an O2Ti(001) slab (I-42d) was studied in DFT-r2SCAN (remark: perhaps lowered by a distortion), where its surface energy γ equals 1.08 J m⁻². Experimentally, O2Ti (rutile, P42/mnm) has a mean surface energy of 2.2 J/m² (anhydrous surface).

Within r2SCAN+rVV10, Ca2S4Sn (P-1) is found to have a cell volume per atom of 23.2 A^3/atom.

Within DFT-r2SCAN, InN2Ti (P-3m1) is found to have a formation energy from the elements of -0.73 eV atom⁻¹.

Within r2SCAN, at 300 K with vibrations, hexagonal ReB2 (P63/mmc) is found to have a r2SCAN volume at 300 K including vibrational effects of 9.15 A^3/atom. As measured, it has a volume of 9.08 Å³/atom (diffraction).

Within DFT-r2SCAN, BaSn2O5 (C2/m) is found to have a cell volume per atom of 14.1 A^3/atom.

ScSiO3 (Fd-3m) was studied in DFT-r2SCAN, where its magnetization M equals 0.00 μ_B/atom.

Ge2ScW (I4/mmm) was studied in DFT-r2SCAN, where its magnetization M equals 0.00 μ_B/atom.

The (110) surface of Heusler Co2MnSi (Fm-3m) was studied in r2SCAN+rVV10, where its surface energy γ equals 2.74 J m⁻².

Within DFT-r2SCAN, MoN5Ta2 (C2/m) is found to have a wavenumber of the lowest optical phonon at the Γ point of -94 1/cm and a highest Γ-point phonon frequency without LO–TO splitting of 899 1/cm.

Cu5InTe4 (P1) was studied in DFT-r2SCAN, where its calculated density equals 6.60 g/cm^3, its formation energy with respect to competing phases equals 64 meV/atom, its cohesive energy equals 3.22 eV atom⁻¹ and its total density of states (TDOS) at EF equals 0.02 per eV per atom.

AuInMgS2 (P3m1) was studied in r2SCAN+rVV10, where its magnetization M equals 0.00 μ_B/atom.

Within r2SCAN+rVV10, MgCo2P2 (I4/mmm) is found to have a calculated density of 5.38 g/cm^3, a formation energy with respect to competing phases of 28 meV/atom, a cohesive energy of 4.36 eV atom⁻¹ and a total density of states (TDOS) at EF of 0.33 per eV per atom.